{"compound": "monoclinic InVO4", "space_group": "C2/m, #12", "method": "HSE06", "calculated minimum direct energy gap [eV]": 4.66}
{"compound": "Ca4Bi2O9", "space_group": "P-3c1", "method": "r2SCAN", "calculated minimum direct energy gap [eV]": 2.17}
{"compound": "tetragonal In2TeO6", "space_group": "P4_2/mnm, #136", "method": "r2SCAN", "calculated minimum direct energy gap [eV]": 1.36}
{"compound": "tetragonal BeIn4Ga2F8", "space_group": "I-4m2, #119", "method": "HSE06", "calculated minimum direct energy gap [eV]": 1.95, "calculated band gap including spin-orbit coupling [eV]": 1.87}
{"compound": "monoclinic Na2AlSi3ON5", "space_group": "Pc, #7", "method": "HSE06", "calculated minimum direct energy gap [eV]": 5.30}
{"compound": "CuBeAlSi2S7", "space_group": "P31", "method": "HSE06", "calculated minimum direct energy gap [eV]": 2.73}
{"compound": "CuAl2SiBS7", "space_group": "P31", "method": "r2SCAN", "calculated minimum direct energy gap [eV]": 2.05}
{"compound": "tetragonal Na3CuTa2Sb2O12", "space_group": "P4_2/n, #86", "method": "HSE06", "calculated minimum direct energy gap [eV]": 1.54, "calculated band gap including spin-orbit coupling [eV]": 1.50}
{"compound": "monoclinic Ta5N8F", "space_group": "C2/m, #12", "method": "r2SCAN", "calculated minimum direct energy gap [eV]": 2.02}
{"compound": "orthorhombic Mg2ZnSeS2", "space_group": "Cmc2_1, #36", "method": "HSE06", "calculated minimum direct energy gap [eV]": 3.81, "calculated band gap including spin-orbit coupling [eV]": 3.74}
{"compound": "monoclinic Sn2Nb2O7", "space_group": "C2/m, #12", "method": "HSE06", "calculated minimum direct energy gap [eV]": 2.74, "calculated band gap including spin-orbit coupling [eV]": 2.52, "experimental value": "Sn2Nb2O7 (Fd-3m): band gap = 2.3 eV (powder, diffuse reflectance absorption edge)"}
{"compound": "orthorhombic YBiHf2O8", "space_group": "Fmm2, #42", "method": "r2SCAN", "calculated minimum direct energy gap [eV]": 1.88}
{"compound": "HfNF", "space_group": "C2221", "method": "r2SCAN", "calculated minimum direct energy gap [eV]": 2.78}
{"compound": "tetragonal Al2WO6", "space_group": "P4_2/mnm, #136", "method": "HSE06", "calculated minimum direct energy gap [eV]": 3.05}
{"compound": "tetragonal InSbO4", "space_group": "I4_1md, #109", "method": "HSE06", "calculated minimum direct energy gap [eV]": 2.21, "calculated band gap including spin-orbit coupling [eV]": 2.21}
{"compound": "tetragonal Sr3Cu2Al2O5S2", "space_group": "I4/mmm, #139", "method": "HSE06", "calculated minimum direct energy gap [eV]": 3.00, "calculated band gap including spin-orbit coupling [eV]": 2.99}